Calculated properties

When a neutral O vacancy (V_O) in MgCuO3 (No. 148) (40-atom supercell, elemental reference states) is calculated with r2SCAN, the formation energy is 0.34 eV.

We ran revPBE on CoNi3Si8 (No. 221) and found that its density of states within about 0.4 eV of the Fermi level is 0.212 states/eV per atom.

We ran PBE on TiTaSi4 (010) (No. 38) (7.1 Å thick layer) and found that its surface energy is 1.75 J/m².

When Si2CGe (11-20) (No. 156) (8.5 Å thick layer) is calculated with PBE (remark: doubtful), the density of states within about 0.2 eV of the Fermi level is 0.165 states/eV per atom.

We ran PBEsol on Cl substituting for O (site 1 of 2) in HfZrSi2O8 (I-4) (1 in 16) and found that its net spin moment of the cell is 1 μB and its largest spin moment on one atom is 0.489 μB.

When dolomite-type BaB2TiO6 (No. 148) is calculated with HSE06, the computed widest gap near the Fermi level is 4.237 eV and the computed gap between filled and empty levels is 4.237 eV.

When a sheet of Zn2PCl is calculated with PBEsol (remark: doubtful), the electron affinity is 4.00 eV.

When a neutral Al vacancy (V_Al) in zinc aluminate spinel (No. 227) (calculated in a cell of 28 atoms) is calculated with PBE, the net spin moment of the cell is 3.001 μB and the largest spin moment on one atom is 0.372 μB.

When CaFeCoP2 (100) (No. 119) (7.6 Å thick layer) is calculated with r2SCAN (remark: doubtful: it includes the strain energy of another functional's geometry), the surface energy is 1.70 J/m².

When a 2D form of ordered CoI0.5Cl1.5 is calculated with optB86b-vdW, the density of states within about 0.4 eV of the Fermi level is 0.884 states/eV per atom, the spin polarisation near the Fermi level is -73.08 % and the largest spin moment on one atom is 2.442 μB.

When the (100) surface of CdZn2S2Se (Imm2) (5.9 Å film) is calculated with AM05, the ionization potential is 5.76 eV.

We ran SevenNet-l3i5 (machine-learned potential) on MnCoPd6 (No. 123) and found that its volume is 14.9 Å³ per atom.

When substitutional Cu on the Li site (Cu_Li) in LiPd7 (No. 225) (1/4 substitution) is calculated with PBE (remark: doubtful), the density of states within about 0.4 eV of the Fermi level is 1.192 states/eV per atom.

When rhombohedral GeSe (R3m) is calculated with SCAN, the computed widest gap near the Fermi level is 0.360 eV and the computed gap between filled and empty levels is 0.360 eV. Experiment gives GeSe (Pnma) a band gap of 1.2 eV (optical).

We ran SevenNet-0 (machine-learned potential) on substitutional As on the Se site (As_Se) in 1T-platinum diselenide (No. 164) (doped at 1 in 18, biaxially strained by +1.6% in the (0001) plane) (remark: doubtful: it includes the strain energy of another functional's geometry) and found that its substitution energy is 0.08 eV.

When ordered Sn0.75Si0.25O2 (No. 71) is calculated with rigid-ion Morse (force field), the transverse speed of sound in a polycrystal is 4.227 km/s and the elastic Debye temperature is 629.7 K.

We ran PBE on the (11-20) surface of CuPt-ordered InGaP2 (R3m) (4.1 Å film) and found that its ionization potential is 5.53 eV.

When tetragonal CaTiO3 (I4/mcm) is calculated with MACE-MPA-0 (machine-learned potential), the formation energy is -3.28 eV per atom. Measurements on CaTiO3 (perovskite, Pnma) find a formation enthalpy of -397 kcal/mol (298 K).

When a neutral Al-on-P antisite (site 2 of 3) in Al4P3As (R3m) (32-atom cell) is calculated with PBEsol+D3(BJ) (remark: doubtful), the net spin moment of the cell is 0.183 μB and the largest spin moment on one atom is 0.016 μB.

When In2GaAsSb2 (P3m1) is calculated with PBE (remark: doubtful), the shear modulus (Hill average) is 17.45 GPa, the Young's modulus (Hill average) is 46.16 GPa, the elastic constant C11 is 65.79 GPa, the elastic constant C12 is 40.07 GPa, the elastic constant C13 is 23.25 GPa and the elastic constant C33 is 86.49 GPa.

We ran PET-OMat-S (machine-learned potential) on substitutional Fe on the Co site (Fe_Co) (site 1 of 3) in RuCo5Al6 (No. 123) (1/10 substitution) and found that its substitution energy is 0.48 eV.

We ran PBE on VAlO3 (0001) (No. 148) (18.2 Å thick layer) and found that its net magnetic moment is 0.40 μB per atom.

When cubic cadmium sulphide (110) (No. 216) (18.5 Å thick layer) is calculated with PBE (remark: doubtful: it includes the strain energy of another functional's geometry), the surface energy is 0.36 J/m².

We ran PBE on RhPt (No. 166) and found that its formation energy is 0.00 eV per atom.

We ran LDA on wurtzite magnesium telluride (11-20) (11.4 Å thick layer) and found that its computed band gap is 2.51 eV. Experimentally, bulk MgTe (β, wurtzite, P63mc) has a band gap of 3.49 eV (direct).

When substitutional P on the S site (P_S) (site 2 of 4) in MgZn4S4Se (No. 8) (1/12 substitution) is calculated with LDA (remark: doubtful), the net spin moment of the cell is 0.095 μB and the largest spin moment on one atom is 0.035 μB.

When ordered In0.75Al0.25P (11-20) (No. 156) (8.1 Å thick layer) is calculated with HSE06@PBE, the electron affinity is 3.45 eV.

When substitutional Y on the Gd site (Y_Gd) in GdBi2O4I (No. 123) (1/4 substitution) is calculated with PBEsol, the lattice constant a is 3.912 Å, the lattice constant c is 9.501 Å, the mean distance from the doped site to its 8 nearest neighbours is 2.377 Å and the change in volume per atom is -0.361 %.

When InGa3TeSe3 (No. 156) is calculated with PBE+D3(BJ), the lattice constant a is 3.904 Å and the lattice constant c is 16.38 Å.

We ran LDA on a 2D form of Ge2Sc2Se5 (No. 164) (1 ML) and found that its formation energy is -1.01 eV per atom.

When a 2D form of WMoReS6 (No. 8) (1 ML) is calculated with rev-vdW-DF2, the cleavage energy is 0.41 J/m².

When a 2D form of TlGaSSe is calculated with PBE, the lattice constant a is 3.893 Å and the height between the outermost atoms is 5.100 Å.